DFT results

Q: What does HSE give for tetragonal ThNI (P4/nmm, No. 129)?
A: The theoretical least direct gap is 3.76 eV.

Q: What does r2SCAN+U give for tetragonal CoF3 (P42/mnm, No. 136)?
A: The theoretical least direct gap is 2.57 eV.

Q: What does HSE give for monoclinic AuTaCl7 (C2, No. 5)?
A: The theoretical band gap is 2.3 eV.

Task: estimate the r2SCAN+rVV10 result for rhombohedral AgI2 (R-3m, No. 166).
Answer: energy of formation -0.2 eV per atom

Q: What does r2SCAN+rVV10 give for tetragonal Cu5Ta2S8 (I-4m2, No. 119)?
A: The volume is 19 Å³ per atom.

Task: estimate the r2SCAN+U result for triclinic Rb2GeO3 (P-1, No. 2).
Answer: net moment 0.0 μB per atom

Task: estimate the HSEsol result for rhombohedral Tl3SbTe3 (R3m, No. 160).
Answer: theoretical least direct gap 0.68 eV, density 7.60 g/cm³ and energy above competing phases 44 meV/atom

Task: estimate the HSE result for monoclinic BiBr (C2/m, No. 12).
Answer: theoretical least direct gap 1.27 eV

Task: estimate the r²SCAN result for rhombohedral WBO3 (R-3c, No. 167).
Answer: net moment 0.0 μB per atom

Q: What does r2SCANh give for triclinic LiLu5Ti2O12 (P-1, No. 2)?
A: The theoretical band gap is 4.6 eV.

Task: estimate the r²SCAN result for greigite (Fe3S4).
Answer: net moment 0.6 μB per atom
In experiments on it, the saturation moment per atom is 0.4843 μB (powder, 10 K, magnetometry).

Q: What does r²SCAN give for tetragonal SrIrSi (P4/nmm, No. 129)?
A: The bulk modulus is 43 GPa.

Q: What does r2SCAN+rVV10 give for hexagonal CrI2 (P63/mcm, No. 193)?
A: The energy of formation is -0.4 eV per atom.
In experiments on CrI2 (Cmcm), the formation enthalpy is -156.9 kJ/mol (298.15 K).

Task: estimate the r²SCAN result for monoclinic Na5VO4F2 (P21, No. 4).
Answer: density 2.83 g/cm³, energy above competing phases 36 meV/atom and cohesive energy 4.44 eV/atom

Q: What does r²SCAN give for monoclinic LiIrO3 (C2/m, No. 12)?
A: The largest atomic moment is 0.77 μB, the magnetisation is 0.00 T and the lead of parallel spins over the best other order is -11 meV per magnetic atom.

Q: What does r²SCAN give for orthorhombic Be2MnO3 (Cmc21, No. 36)?
A: The net moment is 0.0 μB per atom.